First-principles data

We ran r2SCAN meta-GGA on rubidium metaphosphate [Pbcm, No. 57] and found that its formation energy per atom is -2.41 eV per atom. In the lab, RbPO3 (P21/c) shows a formation enthalpy of -1237 kJ/mol (298.15 K, National Bureau of Standards evaluation of decomposition pressures). When AgAuIr2O4 [R-3m, No. 166] is calculated with HSE06 hybrid DFT, the computed bandgap is 1.47 eV. We ran DFT-LDA on xenotime YPO4 [I41/amd] and found that its volumetric mass density is 4.42 g/cm^3. Measurements on YPO4 (I41/amd) find a density of 4.31 g/cm³. We ran r²SCANh on sodium aurate [C2/m, No. 12] and found that its computed bandgap is 2.61 eV. We ran r²SCAN+rVV10 on FeZrCl6 [P-31c, No. 163] and found that its energy required to liberate one Cl2 molecule is 3.53 eV per molecule and its first-step weight loss due to Cl2 release is 19.7 %. When Fe2O2Cl [C2/m, No. 12] is calculated with r²SCAN+U, the largest atomic magnetic moment is 3.75 Bohr magnetons, the magnetization is 0.00 T and the FM stabilisation energy against the most favourable competing order is -127 meV per magnetic atom. We ran r²SCAN+rVV10 on Bi2GaO4Br [P4/nbm, No. 125] and found that its volumetric mass density is 8.09 g/cm^3, its E_compound − E_competing phases is 52 meV/atom and its cohesive energy is 4.17 eV per atom. When LuInF6 [Imma] is calculated with r2SCAN meta-GGA, the mean atomic volume is 22.8 A^3/atom. When TiAsSe [Immm] is calculated with r²SCAN+rVV10, the volumetric mass density is 6.26 g/cm^3, the E_compound − E_competing phases is -1 meV/atom, the cohesive energy is 4.58 eV per atom and the density of states at the Fermi energy is 0.15 per eV per atom. When bismuth manganite [Pnma, No. 62] is calculated with HSE06 hybrid DFT, the largest atomic magnetic moment is 3.29 Bohr magnetons, the magnetization is 0.00 T and the FM stabilisation energy against the most favourable competing order is -4 meV per magnetic atom. In the lab, BiMnO3 (monoclinic distorted perovskite, C2/c) shows a saturation moment per atom of 0.784 μB (magnetization). In the lab, BiMnO3 (monoclinic perovskite, C2) shows an ordered moment of 3.2 μB (for Mn, 20 K, neutron powder diffraction). We ran r2SCAN meta-GGA on Ta5Sn2Si [I4/mcm, No. 140] and found that its formation energy per atom is -0.22 eV per atom. When anti-Ruddlesden–Popper Ca4As2O is calculated with DFT (PBE), the mean atomic volume is 23.0 A^3/atom. When Li3Ni4O8 [C2, No. 5] is calculated with r²SCAN+U, the mean atomic volume is 9.0 A^3/atom. We ran r2SCAN meta-GGA on UFeSi2 [P21/m, No. 11] (spin-unpolarized) and found that its volumetric mass density is 9.40 g/cm^3, its cohesive energy is 5.18 eV per atom and its density of states at the Fermi energy is 1.003 per eV per atom. When MgMnF6 [R-3, No. 148] is calculated with spin-polarised G0W0@HSE06, the onset of empty d states above E_C in HSE06-based G0W0 is 0.00 eV. We ran r2SCAN meta-GGA on KIr2Sb2 [I4/mmm, No. 139] (spin-unpolarized) and found that its modulus of rigidity is 27 GPa and its Young's modulus of elasticity is 68 GPa.